formula; symmetry; case; functional; remark; formation energy [eV per atom]; observed
Y2Si3Ge3; C2/m; -; BEEF-vdW; doubtful: it includes the strain energy of another functional's geometry; -0.36; -
CaZnCl₄; I4₁/a; -; PBEsol+D3(BJ); -; -2.01; -
Li3NbO4; I-43m; -; DFT-HSE06; -; -2.50; -
Zr₈PdPt₇Sn₂Ge₂Si₄; Cm; -; DFT-PBEsol; -; -1.01; -
Ti₂RhC; R3̄m; -; SCAN+rVV10; doubtful: it includes the strain energy of another functional's geometry; -0.86; -
Ru₂Co₃; C2/m; -; DFT-r2SCAN; -; 0.19; -
Sr₂InNbO₆; P2₁/c; -; DFT-HSE06; -; -2.70; -
Sb₆Se₄Te₅; C2/m; ultrathin sheet, 1 layer thick; MACE-MPA-0+D3(BJ) (machine-learned potential); -; -0.12; -
Pd5Au4Ag2; P-1; -; DFT-HSE06; doubtful: it includes the strain energy of another functional's geometry; -0.15; -
EuAu₂Ge₂; I4/mmm; -; PET-OMat-S (machine-learned potential); -; -0.53; -
Pb₂CN₂Cl₂; C2/m; -; DFT-PBEsol; -; -0.52; -
TiRhCuSn; F-43m; -; r²SCAN+SOC; doubtful: it includes the strain energy of another functional's geometry; -0.48; -
NiZrGeAs; P4/nmm; -; DFT-HSE06; doubtful: it includes the strain energy of another functional's geometry; -0.80; -
SrY2F8; C2/m; -; DFT-PBEsol; -; -4.11; -
MgCdO₂; Pmmn; -; DFT-HSE06; -; -1.85; -
cotunnite-type CaH2; Pnma; -; SCAN; doubtful: it includes the strain energy of another functional's geometry; -0.68; formation enthalpy -181.5 kJ/mol (orthorhombic)
LaAgZn2; Pnma; -; DFT-PBEsol; -; -0.31; -
orthorhombic europium(II) iodide; Pbca; -; MACE-MPA-0+D3(BJ) (machine-learned potential); -; -1.98; EuI2 (P21/c): formation enthalpy -574.6 kJ/mol (298 K, Knudsen effusion)
NbTi₂SiC₄; P3m1; -; DFT-PBEsol; -; -0.06; -
Mg₃RuRh₂Sn₃; P6̄2m; -; DFT-HSE06; doubtful: it includes the strain energy of another functional's geometry; -0.48; -
Sc₂BiSbTe₆; Cm; -; rev-vdW-DF2; -; -0.69; -
Ag₆SiSO₈; I4₁/amd; -; DFT-r2SCAN; -; -1.08; -
MgZnSe₂; I4̄2d; -; DFT-r2SCAN; -; -1.15; -
PtSi (platinum silicide); I4/mcm; -; MS-PBEl; doubtful: it includes the strain energy of another functional's geometry; -0.55; PtSi (Pnma): formation enthalpy -120 kJ/mol (298.15 K)
RbIrTe₂; R3̄m; -; SCAN; doubtful: it includes the strain energy of another functional's geometry; -0.60; -
Ti6V6MnCu2; Fmmm; -; DFT-PBEsol; -; -0.07; -
Ta₂W₃S₁₀; Cm; -; DFT-r2SCAN; doubtful: it includes the strain energy of another functional's geometry; -1.03; -
Ag2SnGeSi2P6; P1; -; DFT-PBEsol; -; -0.05; -
SrCaMg₄O₆; C2; -; DFT-PBEsol; -; -2.71; -
CeRuSn; C2/m; -; DFT-HSE06; doubtful: it includes the strain energy of another functional's geometry; -0.85; -
LaNiCu₂; P1̄; -; r²SCAN+rVV10; -; -0.18; -
Y₅TiN₆; C2/m; -; DFT-HSE06; doubtful: it includes the strain energy of another functional's geometry; -1.75; -